EuPd3B (Pm-3m): calculated and measured properties

Volume: calculated: r²SCAN 16.32 Å³/atom; MACE-MPA-0 (machine-learned potential) 16.54 Å³/atom; HSE06 16.44 Å³/atom; r²SCAN+rVV10 16.09 Å³/atom; PBEsol 15.84 Å³/atom; PBEsol+U 15.97 Å³/atom; HISS 16.4 Å³/atom; PET-OMat-S (machine-learned potential) 16.69 Å³/atom | measured: 14.78 Å³/atom (diffraction)
Lattice constant a: calculated: PBEsol 4.295 Å | measured: 4.196 Å (diffraction)